DFT results

## PtSi4C4Sn in P3m1, (11-20) biaxial strain, ε = +1.5%
GGA-PBEsol results
atomic volume: 13 Å³ per atom

## AgInTe2 in I-42d
optB88-vdW results
atomic volume: 35 Å³ per atom
experiment: volume 33.02 Å³/atom (diffraction)

## cubic BAs in F-43m, +2% biaxial strain in the (110) plane
r²SCAN results
atomic volume: 14 Å³ per atom
experiment: unstrained BAs (F-43m): volume 13.63 Å³/atom (diffraction)

## Sc4SiSe3 in I4/mmm, -1% uniaxial strain along [100]
PET-OMAD-S (machine-learned potential) results
atomic volume: 20 Å³ per atom

## CuIn2 in Fm-3m
r²SCAN results
atomic volume: 21 Å³ per atom

## TiIrSi2 in Pmn21
PET-OMat-S (machine-learned potential) results
atomic volume: 14 Å³ per atom

## Hg3In3AsP2Se3 in Cm
HSE results
atomic volume: 28 Å³ per atom

## Rh3Ni2 in C2/m
PET-OMat-S (machine-learned potential) results
atomic volume: 13 Å³ per atom

## BaMgCu2V2O8 in P-3
r²SCAN+D3(BJ)-ATM results
atomic volume: 12 Å³ per atom

## Zn3S2Se in Cmc21
PET-OMat-S+D3(BJ) (machine-learned potential) results
atomic volume: 20 Å³ per atom

## HgCd4STe4 in R3m, (0001) biaxial strain, ε = +1.6%
r²SCAN+SOC results
atomic volume: 34 Å³ per atom

## lonsdaleite Ge, (0001) biaxial strain, ε = +0.8%
GFN1-xTB (tight binding) results
atomic volume: 25 Å³ per atom
experiment: unstrained Ge (Fd-3m): volume 22.64 Å³/atom (298 K, diffraction)